Simulation summary

formula; symmetry; system; method; volume [Å³ per atom]; observed
6H-SiC; P63mc; +0.8% biaxial strain in the (0001) plane; WC; 11; unstrained SiC (6-layer polytype, P63mc): volume = 10.36 Å³/atom (diffraction)
RhCu4Al5; P4/m; -; OFR2; 13; -